* triclinic MnV₂TeO₇ (space group No. 2): r²SCAN site magnetic moment (max.) 3.97 Bohr magnetons, saturation magnetic polarisation Js 0.57 T, energy gain of the FM state over the most stable alternative spin configuration 1 meV per magnetic atom
* hexagonal Er₂PbC (space group No. 194): r²SCAN shear modulus G 53 GPa, modulus of elasticity 133 GPa
* orthorhombic CaHfRu₆B₄ (space group No. 47): r²SCAN bulk modulus 238 GPa
* orthorhombic KVO₃ (potassium metavanadate) (space group No. 57): HSE theoretical electronic band gap 4.6 eV [measured: band gap = 3.1 eV (powder, 295 K, diffuse reflectance)]
* Mg4CdTl3 (space group P4/mmm), (104) surface: r²SCAN surface formation energy 0.5 J m⁻²
* wurtzite zinc sulfide (11-20) surface (space group No. 186), slab: large: the study of adsorption in HSE06+D4 (starting from r2SCAN's structures) ΔE_H* (HSE06+D4) 1.92 eV
* La4Ti3O12 (space group R-3): TASK theoretical difference between the minimum direct gap and the fundamental gap with the TASK functional 0.00 eV
* TiTc2 (space group I4/mmm), (110) surface: the study of adsorption in BEEF-vdW (on RPBE's structures) BEEF-vdW ensemble standard deviation of the CO adsorption energy 0.23 eV